Simulation summary

rhombohedral Ba2N in R-3m, No. 166, at 2 gigapascals by r2SCAN -> mean atomic volume 32.6 Å³ per atom; vs experiment: Ba2N (R-3m) at ambient pressure: volume 35.03 Å³/atom (293 K, diffraction)